With DFT-r2SCAN, we obtain for W2TaC3 in P-6m2 a bulk modulus of 366 GPa. Experimentally, MgB2 (P6/mmm) has a bulk modulus of 143.9 GPa (ceramic, resonant ultrasound spectroscopy). Calculations on AlB2-type MgB2 in P6/mmm with DFT-PBEsol yield a bulk modulus of 153 GPa.